Computed values

(010)-oriented TaSn$_2$ surface (space group Fddd), film thickness 9.8 Å by r²SCAN+SOC => density of states within about 0.2 eV of the Fermi energy 0.555 states/eV per atom
(11$\bar{2}$0)-oriented CdSn$_2$As$_2$ surface (space group R$\bar{3}$m), film thickness 6.1 Å by PET-OMAD-S (machine-learned potential) => specific surface energy 0.6 J/m^2
SnSiGe$_2$ (space group Pmm2), lead dopant on a tin site (Pb$_{\mathrm{Sn}}$) (site 3 of 3), 12.5% Pb doping by r²SCAN => a 4.129 Å, unit-cell edge length b 8.276 Å, unit-cell edge length c 11.71 Å, mean dopant-site bond length (CN = 4) 2.670 Å, relative change in mean atomic volume 0.657 %
LiPtIn$_2$ (space group Fm$\bar{3}$m), neutral lithium vacancy defect (v$_{\mathrm{Li}}$), cell size N$_{atoms}$ = 32 by r²SCAN => mean radial shift ⟨Δr⟩ of the defect's first neighbours (negative if inward) -0.090 Å, maximum change in position of a host atom 0.090 Å
V3Ni5 (space group Pbam) by DFT-LDA => density of states within about 0.4 eV of the Fermi energy 1.065 states/eV per atom
(010)-oriented SrTeO$_4$ surface (space group P2/c), film thickness 18.1 Å by HISS => theoretical bandgap energy 4.8 eV
(11$\bar{2}$0)-oriented PtAg$_2$Cu$_4$ surface (space group R3m), film thickness 6.8 Å by HISS (remark: doubtful: it includes the strain energy of another functional's geometry) => specific surface energy 1.3 J/m^2
NiWO4 (space group P2/c) by HSE (remark: not the ground state) => theoretical width of the largest electronic gap close to E$_F$ 3.467 eV, theoretical E$_{LUMO}$ − E$_{HOMO}$ 3.467 eV, largest local magnetic moment (spin contribution) 1.747 μ_B [experimental value: band gap 2.97 eV (wolframite), ordered moment 2.25 μB (single crystal, for Ni, single-crystal neutron diffraction)]
BaCo$_2$S$_3$ (space group Cmcm), bromine dopant on a sulfur site (Br$_{\mathrm{S}}$) (4-fold site), substitution level 1/12 by r²SCAN => a 8.547 Å, unit-cell edge length b 11.16 Å, unit-cell edge length c 5.472 Å, mean dopant-site bond length (CN = 4) 2.603 Å, relative change in mean atomic volume 3.296 %
(10$\bar{1}$0)-oriented Zr$_3$Ir$_2$RhGa$_3$ surface (space group P$\bar{6}$2m), film thickness 12.4 Å by GGA-PBEsol => specific surface energy 2.3 J/m^2
(100)-oriented AgCu$_3$ surface (space group P4/nmm), film thickness 4.1 Å by SG4 (remark: doubtful: it includes the strain energy of another functional's geometry) => specific surface energy 1.7 J/m^2
MgHf5Ir6 (space group C2/m), Fe substituting for Ir (next to 6 Hf, 4 Ir and 2 Mg), 1 in 12 by GGA-PBEsol => energy of substitution 1.1 eV
TiPtSTe3 (space group P3m1), neutral Pt-on-Ti antisite, 24-atom cell, from the pure elements by r²SCAN+D3(BJ) => E$_f$ 2.5 eV
La$_2$Ni$_3$CuAs$_4$ (space group P$\bar{4}$m2), gold dopant on a copper site (Au$_{\mathrm{Cu}}$), substitution level 1/4 by optPBE-vdW (remark: doubtful: it includes the strain energy of another functional's geometry) => energy of substitution 0.4 eV
Ta2Mo2SSe6I (space group Cm), far pair by MS0 (remark: doubtful: it includes the strain energy of another functional's geometry) => defect–defect interaction energy (negative if attractive) 0.178 eV
(100)-oriented YPd$_2$Zn$_4$ surface (space group P4$_2$/mnm), film thickness 11.0 Å by r²SCAN => density of states within about 0.2 eV of the Fermi energy 0.447 states/eV per atom
(001)-oriented InP surface (space group P4$_2$/mnm), film thickness 18.7 Å by HISS => electron affinity (EA) 4.0 eV [experimental value: InP (F-43m): electron affinity 4.4 eV (approximate value)]
Ba$_2$Pd$_3$Ga$_4$Sn (space group C222), zinc dopant on a gallium site (Zn$_{\mathrm{Ga}}$) (site 1 of 3), substitution level 1/12 by r²SCAN+SOC (remark: doubtful: it includes the strain energy of another functional's geometry) => energy of substitution 0.3 eV
(110)-oriented NbRuNiAl surface (space group F$\bar{4}$3m), film thickness 6.4 Å by SG4 => work function Φ 4.3 eV
MgYSc$_4$Se$_8$ (space group R3m), neutral scandium vacancy defect (v$_{\mathrm{Sc}}$) (4-fold site), relative to the pure elements, supercell of 28 atoms by HSE (remark: doubtful: it includes the strain energy of another functional's geometry) => E$_f$ 2.7 eV
Ti$_2$Ir$_2$NiCuAl$_2$ (space group P$\bar{4}$m2), neutral titanium antisite on the copper site (Ti$_{\mathrm{Cu}}$), relative to the pure elements, supercell of 32 atoms by PET-OMat-S (machine-learned potential) => E$_f$ -0.3 eV
BaSrMgS$_2$I$_2$ (space group I4mm) by PBEsol+D3 => incompressibility 44 GPa
(100)-oriented MgBiS$_2$Br surface (space group C2/m), film thickness 18.9 Å by HISS (remark: doubtful: it includes the strain energy of another functional's geometry) => specific surface energy 0.4 J/m^2
ScIn$_2$GaN$_4$ (space group Cm), zirconium dopant on a scandium site (Zr$_{\mathrm{Sc}}$), substitution level 1/4 by r²SCAN => a 10.62 Å, unit-cell edge length b 3.219 Å, unit-cell edge length c 5.584 Å, mean dopant-site bond length (CN = 6) 2.255 Å, relative change in mean atomic volume 1.727 %